First-principles data

When ThCr2Si2-type BaRu2As2 (I4/mmm) is calculated with r²SCAN+rVV10, the formation energy is -0.8 eV/atom. We ran HSE06 on Ba2NbMoO6 (Fm-3m, #225) and found that its largest atomic moment is 1.55 μB, its magnetisation is 0.00 T and its lead of parallel spins over the best other order is -108 meV per magnetic atom. We ran r2SCAN on TlAuS2 (Pnnm, #58) and found that its formation energy is -0.2 eV/atom. When MnIrSi (Pnma, #62) is calculated with r2SCAN, the gain of a non-collinear order over the lowest collinear one is 0.0 meV per magnetic atom, the gain of a non-collinear order with the crystal held is 2.6 meV per magnetic atom, the gain of a non-coplanar order over the lowest flat or collinear one is 0.0 meV per magnetic atom, the gain of the lowest order found, collinear or not, over the try's own is 0.0 meV per magnetic atom, the net moment per magnetic atom with spins free to turn is 0.00 μB and the magnetisation with spins free to turn is 0.00 T. When K3VS4 (tripotassium tetrathiovanadate) (Cmc21, #36) (without spin polarization) is calculated with PBE, the theoretical least direct gap is 1.55 eV. When Na4AgBr5 (R-3m, #166) is calculated with HSE06, the theoretical least direct gap is 4.05 eV. When Mo5B3 (I4/mcm, #140) is calculated with PBE, the volume is 12 Å³/atom. We ran DD-RSH-CAM with spin-orbit coupling on SrZn2N2 (P-3m1) and found that its theoretical excess of the least direct gap over the band gap by DD-RSH-CAM is 0.00 eV. When LiSn (R-3, #148) is calculated with r2SCAN, the volume is 24 Å³/atom. Experiment gives LiSn (P2/m) a volume of 20.53 Å³/atom (diffraction). When TlCuFe2Te4 (Fmm2, #42) is calculated with r²SCAN+rVV10, the volume is 33 Å³/atom. We ran HSE06 on NaInTe2 (I4/mcm) and found that its theoretical band gap is 1.4 eV. We ran r2SCAN on LaRu3Zn2 (P6/mmm) (no spin) and found that its volume is 17 Å³/atom. When CuFe2O2Cl4 (P42/m, #84) is calculated with r²SCAN+rVV10, the largest atomic moment is 3.60 μB, the magnetisation is 0.00 T and the lead of parallel spins over the best other order is -194 meV per magnetic atom. We ran r²SCAN+U+rVV10 on Li3Mn2FeO6 (C2/m, #12) and found that its formation energy is -2.1 eV/atom. We ran r2SCAN on LuCuAs2 (P4/nmm, #129) and found that its centre of the filled Cu d states is -3.07 eV. When Ta4W6Al5 (Cmmm) is calculated with PBE, the theoretical band gap is 0.0 eV. When Ta2WB4 (Immm) is calculated with PBE, the shear modulus is 194 GPa and the Young's modulus is 480 GPa. We ran r2SCAN on GaAlV2O8 (C2) and found that its volume is 19 Å³/atom. When Rb2HgTe (Fm-3m) is calculated with r²SCAN+rVV10, the bulk modulus is 17 GPa. We ran PBE on BaCN2 (barium carbodiimide) (R-3m, #166) and found that its formation energy is -0.8 eV/atom. Measurements on BaCN2 (phase not stated) find a formation enthalpy of -0.6916 eV/atom. We ran r²SCANh on Zn2SiS4 (Pmc21, #26) and found that its theoretical band gap is 4.2 eV. When Sr2Ca3N6 (C2/m, #12) (without spin polarization) is calculated with r2SCAN, the density is 3.57 g/cm³, the cohesive energy is 4.22 eV/atom and the states at Fermi level is 0.22 per eV per atom. When IrSeBr (C2/m) is calculated with r²SCAN+D4, the density is 8.47 g/cm³ and the energy above competing phases is 41 meV/atom. When RbAgO (I4/mmm) is calculated with r²SCAN+rVV10, the density is 4.89 g/cm³ and the cohesive energy is 3.14 eV/atom.